Simulation summary

## Fe2CoNi2 [I4mm]
DFT (PBEsol) results
mean atomic volume: 10.7 Å³/atom

## tetragonal TaTiRu2 [P4/mmm], ε_biax = -3% in the (100) plane
DFT-LDA results
mean atomic volume: 14.3 Å³/atom

## orthorhombic ZnIn2S2Se2 [Cmm2]
SevenNet-0+D3(BJ) (machine-learned potential) results
mean atomic volume: 25.3 Å³/atom

## monoclinic Ge2Bi2Te5 [Cm]
DFT (PBE) results
mean atomic volume: 33.5 Å³/atom

## ZrNb2TiSi4 [Pmm2], at 10 GPa
DFT (PBE) results
mean atomic volume: 15.2 Å³/atom

## cubic MnPtAs [F-43m]
r2SCAN meta-GGA results
mean atomic volume: 17.9 Å³/atom

## wurtzite MgTe, ε_biax = +1% in the (0001) plane
revPBE results
mean atomic volume: 36.0 Å³/atom
lab value: unstrained MgTe (P63mc): volume 32.42 Å³/atom (diffraction)

## trigonal PbSi3C4 [P3m1]
DFT (PBEsol) results
mean atomic volume: 12.1 Å³/atom

## SnGeSe4 [P-421m]
r2SCAN meta-GGA results
mean atomic volume: 25.8 Å³/atom

## rhombohedral InBP2 [R3m]
DFT-LDA results
mean atomic volume: 17.5 Å³/atom

## SrZnSn2O6 [P4/mmm]
r2SCAN meta-GGA results
mean atomic volume: 13.0 Å³/atom

## tetragonal TaNbCN [P4/mmm], ε_biax = -1.2% in the (001) plane
DFT (PBE) results
mean atomic volume: 10.8 Å³/atom